DFT results

formula; symmetry; case; method; remark; V/N [Å^3/atom]; experiment
SiH4; I-43m; -2.4% biaxial strain in the (111) plane; HSE06+D3; doubtful: two programs disagree under rVV10; 13; -
rhombohedral Cu3Se2; R32; under an applied pressure of 8 GPa; PET-MAD-S 1.6 (machine-learned potential); -; 15; Cu3Se2 (P-421m) at ambient pressure: volume = 17.54 Å³/atom (diffraction)